{"compound": "In6AlP7", "space_group": "R3m", "method": "evGW@r²SCAN", "calculated minimum direct band gap [eV]": 1.670}
{"compound": "Nb2Fe7", "space_group": "Fmmm", "method": "PET-OMat-S (machine-learned potential)", "modulus of rigidity (Hill average) [GPa]": 42.87, "Hill Young's modulus EH [GPa]": 117.6, "Poisson's ratio (Hill)": 0.372, "polycrystalline longitudinal sound velocity [km/s]": 5.002, "transverse acoustic velocity vT in polycrystalline form [km/s]": 2.259, "θD from elastic constants [K]": 325.3}
{"compound": "Ca2TiSnO6", "space_group": "Fm-3m", "method": "MACE-MPA-0 (machine-learned potential)", "remark": "without LO-TO splitting", "maximum zone-center phonon frequency (no LO-TO splitting) [1/cm]": 834}
{"compound": "Y5NiSe4", "space_group": "I4/m", "system": "+0.8% (001) biaxial strain", "method": "DFT-HSE06", "electronic DOS in a window of about ±0.2 eV centered on the Fermi energy [states/eV per atom]": 0.567, "strain energy per atom [meV/atom]": 1.598, "average in-plane stress (tensile positive) [GPa]": 1.284}
{"compound": "Hf2S3", "space_group": "C2/m", "method": "DFT-r2SCAN", "incompressibility [GPa]": 91}
{"compound": "ordered K0.5Na0.5BiTi2O6", "space_group": "Amm2", "method": "DFT-HSE06", "cell length a [Å]": 7.571, "unit-cell parameter b [Å]": 7.566, "unit-cell parameter c [Å]": 9.148, "density [g/cm^3]": 5.473, "average nearest-neighbor distance ⟨dNN⟩ [Å]": 1.950}
{"compound": "Ni2Co4Al3", "space_group": "P-3m1", "method": "DFT-PBEsol", "remark": "without LO-TO splitting", "maximum zone-center phonon frequency (no LO-TO splitting) [1/cm]": 400}
{"compound": "ScInAlN3", "space_group": "P3m1", "method": "DFT-r2SCAN", "hole conductivity effective mass (directional harmonic mean) [m₀]": 0.565}
{"compound": "TaPt5", "space_group": "C2/m", "method": "DFT-PBEsol", "formation energy [eV/atom]": -0.5}
{"compound": "PbSnCd2Se4", "space_group": "R3m", "method": "PET-OMat-S (machine-learned potential)", "formation energy [eV/atom]": -0.5}
{"compound": "scandium orthoniobate", "space_group": "P-4m2", "system": "using the YNbO4 cell parameters", "method": "DFT-HSE06", "calculated bandgap energy [eV]": 3.3, "observed": "unstrained ScNbO4 (monoclinic wolframite-type, P2/c): band gap 4.8 eV (powder, UV-vis diffuse reflectance)"}
{"compound": "ordered Hg0.25Cd0.75S0.25Te0.75", "space_group": "R3m", "method": "DFT-PBEsol", "formation energy [eV/atom]": -0.3}
{"compound": "CsSe3", "space_group": "P-1", "system": "using the CsS3 cell parameters", "method": "DFT-HSE06", "calculated bandgap energy [eV]": 1.2}
{"compound": "RbFeCl3", "space_group": "Pm-3m", "system": "[001] axis strained uniaxially by +0.75%", "method": "DFT-PBEsol", "density [g/cm^3]": 3.580, "average nearest-neighbor distance ⟨dNN⟩ [Å]": 2.628, "smallest first-neighbour distance of rubidium [Å]": 3.426, "distance from Rb to its farthest first-shell neighbor [Å]": 3.443, "⟨ε⊥⟩ [%]": -0.215}
{"compound": "Cs2CaZn2S4", "space_group": "C2/m", "method": "evGW0@PBEsol", "calculated minimum direct band gap [eV]": 4.036}
{"compound": "SrMg2Pd", "space_group": "Cmcm", "method": "DFT-r2SCAN", "remark": "doubtful: the k-mesh, or the interpolation on it, may be too coarse", "cell length a [Å]": 4.410, "unit-cell parameter b [Å]": 11.32, "unit-cell parameter c [Å]": 8.124, "observed": "a = 4.364 Å (single crystal, single-crystal X-ray diffraction, on the paper's own axes)"}